r2SCAN gives the KLaHf2O6(100) surface in Imm2, no. 44 (8.8 Å thick film) (remark: doubtful: it includes the strain energy of another functional's geometry) a surface energy γ of 1.38 J/m2.

In the lab, BaSnO3 (Pm-3m) shows a volume of 13.87 Å³/atom (diffraction). vdW-DF2 gives perovskite BaSnO3 a V/N of 15.9 A^3/atom.

MS2 predicts that YAl3F12 in Im-3m, no. 229 (remark: doubtful) has a hole conductivity effective mass (directional harmonic mean) of 4.737 m0.

PBE+D3(BJ) gives the neutral S vacancy (VS) (site 4 of 5) in Mo4S5SeTe2 in P3m1, no. 156 (supercell size: 36 atoms, reference: pure elements) a formation energy of 3.37 eV.

HSE06@PBE gives the Ga3AlAs2P2(010) surface in Cm, no. 8 (9.8 Å thick film) a calculated E_g of 1.54 eV.

r2SCAN gives the In2PAs(001) surface in P2_13, no. 198 (3.7 Å thick film) a VBM depth below vacuum of 5.62 eV.

LDA predicts that the neutral C vacancy (VC) (next to 3 Nb and 3 Ti) in NbTi3C4 in R-3m, no. 166 (supercell size: 32 atoms, reference: pure elements) has a formation energy of 0.82 eV.

In the lab, FePd (CuAuI type, P4/mmm) shows an ordered moment of 2.85 μB (for Fe). PBEsol predicts that FePd in R-3m, no. 166 has a density of states N(E) averaged over approximately E_F ± 0.4 eV of 0.934 states/eV per atom, a spin polarization P close to the Fermi level of -60.93 % and a largest atomic spin magnetic moment of 2.841 Bohr magnetons.

HSE06@PBE predicts that a neutral Sn antisite on the Ge site (SnGe) in SnGeSi4 in Imm2, no. 44 (30-atom host supercell) has a calculated max. energy gap near E_F of 0.973 eV and a calculated E_LUMO − E_HOMO of 0.973 eV.

rigid-ion Morse (force field) predicts that the tetragonal SrTiO3(100) surface (5.4 Å thick film) (remark: doubtful) has a surface energy γ of 1.35 J/m2.

PBEsol predicts that Co3NiGeSi3 in R3, no. 146 has a cell length a of 6.271 Å and a c of 7.755 Å.

PBEsol gives the Pb6SSe2Te3(010) surface in C2/m, no. 12 (13.2 Å thick film) a mean NN distance of 2.902 Å, a film thickness t from the outermost nuclear positions of 11.34 Å and a smallest interatomic separation of 2.751 Å.